Computed values

With PBE, we obtain for B2 rhodium aluminide (at a pressure of 6 GPa) (remark: without LO-TO splitting) a highest zone-center phonon of 296 cm-1. Calculations on ordered AlP$_{0.5}$As$_{0.5}$ [R3m] with mBJ yield an electron effective mass of 0.37 m_e. With PET-OMAD-S (machine-learned potential), we obtain for zirconium germanate [I$\bar{4}$m2] a lowest optical phonon at the zone centre (negative if imaginary) of 151.8 cm⁻¹. With PET-MAD-S 1.6 (machine-learned potential), we obtain for InAlAsBi [Pmm2] (fixed InAlAsSb cell) (remark: without LO-TO splitting) a highest zone-center phonon of 327 cm-1. Calculations on MoHgCsS$_{4}$ [F$\bar{4}$3m] with PBEsol yield a density of states within about 0.2 eV of the Fermi level of 0.595 states/eV per atom. When unstrained Si (Fd-3m) is measured, the volume is 20.02 Å³/atom (298 K, diffraction). Calculations on open-framework silicon (Si24) ((100) biaxial strain, ε = +1.5%) with PBE yield a volume of 22.5 Å³/atom. With PBE, we obtain for TaPb$_{2}$ScO$_{6}$ [Pmm2] (+2% [001] uniaxial strain) a calculated smallest direct gap of 2.763 eV. With LDA, we obtain for β-Zr$_{2}$N$_{2}$S (-3% [1$\bar{1}$00] uniaxial strain) an electron effective mass of 0.42 m_e. With MACE-MPA-0 (machine-learned potential), we obtain for Al2TaNbS8 [C2] (-3% biaxial strain in the (001) plane) a volume of 27.0 Å³/atom. Calculations on ZrGe$_{3}$O$_{8}$ [C222] ((001) biaxial strain, ε = +1%) with HSE06@PBE yield a calculated smallest direct gap of 3.851 eV. Calculations on Cu$_{2}$NiMo$_{2}$Ru$_{3}$ [C222] with PET-OMat-S (machine-learned potential) yield a lowest optical phonon at the zone centre (negative if imaginary) of 26.12 cm⁻¹. Calculations on AsNbO$_{4}$ [Pmn2$_{1}$] (uniaxial ε_[001] = +2.4%, ε$_{⊥}$ = 0) with HSE06@PBE yield a calculated band gap of 4.12 eV. Calculations on AsFeO$_{2}$S [Pmm2] with optB88-vdW yield a density of states within about 0.2 eV of the Fermi level of 0.379 states/eV per atom, a spin polarisation near the Fermi level of 33.19 % and a largest spin moment on one atom of 2.239 μB. With r2SCAN, we obtain for NiCoMn$_{2}$Ge$_{2}$ [P$\bar{6}$m2] a magnetic moment of 1.28 μB/atom. Calculations on Ni3Zn3GaSb [Amm2] (at 12 GPa) with LDA yield a volume of 12.2 Å³/atom. Calculations on WTaSSe$_{3}$ [P3m1] with PBE+D3(BJ) yield a volume of 19.9 Å³/atom. Calculations on alpha-tin monoxide [P4/nmm] ((001) biaxial strain, ε = -1.6%) with revPBE+D3(BJ) yield a lowest optical phonon at the zone centre (negative if imaginary) of 108.2 cm⁻¹. Calculations on Sc3GaN4 [P-6m2] with PBE yield a density of 4.159 g/cm³, a mean distance to the nearest neighbour of 2.113 Å, a lattice constant a of 3.660 Å, a lattice constant c of 8.968 Å and a mean distance from the Sc site to its 4 nearest neighbours of 2.139 Å. Calculations on SnSi$_{5}$C$_{6}$ [R3] ((0001) biaxial strain, ε = -0.8%) with GFN1-xTB (tight binding) yield a volume of 11.4 Å³/atom. In experiments on HfO2 (Fm-3m), the volume is 11.15 Å³/atom (diffraction). With PET-OMAD-S (machine-learned potential), we obtain for cubic HfO2 [Fm-3m] a volume of 10.6 Å³/atom. When GaP (F-43m) is measured, the volume is 20.24 Å³/atom (diffraction). Calculations on wurtzite gallium phosphide with r2SCAN+D3(BJ)-ATM yield a volume of 20.0 Å³/atom. Calculations on zinc-blende gallium arsenide ((001) biaxial strain, ε = -3%) with GFN1-xTB (tight binding) yield an energy relative to the unstrained cell of 12.12 meV/atom and a mean in-plane stress, positive in tension of -2.817 GPa. With rev-vdW-DF2, we obtain for InSbTe3 [Cm] (at 2 GPa) a calculated band gap of 0.00 eV. With r2SCAN, we obtain for rock-salt TiN [Fm-3m] a density of states within about 0.2 eV of the Fermi level of 0.414 states/eV per atom and a mean Fermi velocity of 7.199 10⁵ m/s.